TiTaNb4Sn2 (space group P-4m2) / r2SCAN / volume per atom 19 Å3/atom
Sr3PtAs2 (space group R-3c) / HSE06 / volume per atom 30 Å3/atom
Ir3AlBi2 (space group P-62m) / r2SCAN / volume per atom 21 Å3/atom
ZrBr2 (space group R-3m) / r2SCAN+rVV10 / volume per atom 25 Å3/atom
WO3 (space group Aea2) / HSE06 / volume per atom 14 Å3/atom; vs measured: WO3 (P21/c): volume 13.24 Å³/atom (diffraction)
zinc-blende InN / r2SCAN / volume per atom 16 Å3/atom; vs measured: InN (P63mc): volume 15.39 Å³/atom (diffraction)
BaCuTeF (space group P4/nmm) / r2SCAN+rVV10 / volume per atom 23 Å3/atom
Ca2Nb2O7 (space group Cc) / r2SCAN / volume per atom 13 Å3/atom; vs measured: Ca2Nb2O7 (Pna21): volume 12.73 Å³/atom (293 K, diffraction)
Ni11BeGe4 (space group I4_1/amd) / r2SCAN / volume per atom 11 Å3/atom
MnSi6C5N2 (space group Pnnm) / r2SCAN / volume per atom 10 Å3/atom
Ruddlesden–Popper La2Ag2Ti3O10 / r2SCAN / volume per atom 12 Å3/atom; vs measured: volume 12.43 Å³/atom (diffraction)
Zn2PI (space group I-42d) / r2SCAN+rVV10 / volume per atom 25 Å3/atom
CuMnS2 (space group I-42d) / r2SCAN / volume per atom 19 Å3/atom
Sr7CaIr2O12 (space group R32) / r2SCAN / volume per atom 15 Å3/atom
AsP7 (space group R3) / HSE06 / volume per atom 20 Å3/atom
Mg2GeTe4 (space group Pnma) / r2SCAN / volume per atom 31 Å3/atom
ScTiN2 (space group P4/mmm) / r2SCAN / volume per atom 10 Å3/atom
Rb2TlP7 (space group P1) / r2SCAN+rVV10 / volume per atom 28 Å3/atom
CdInGaSnP4 (space group I-4) / HSE06 / volume per atom 24 Å3/atom
TiMo2Ga (space group P4_2/mmc) / r2SCAN / volume per atom 15 Å3/atom
InSn5Sb6 (space group P3m1) / r2SCAN+rVV10 / volume per atom 29 Å3/atom
ZnAl2SiN4 (space group Pmn2_1) / r2SCAN / volume per atom 10 Å3/atom
Li2Ti3Pd2AuIn3 (space group I-4m2) / HSEsol / volume per atom 17 Å3/atom
LaGd4Y3O8Te2F4 (space group P4mm) / r2SCAN / volume per atom 17 Å3/atom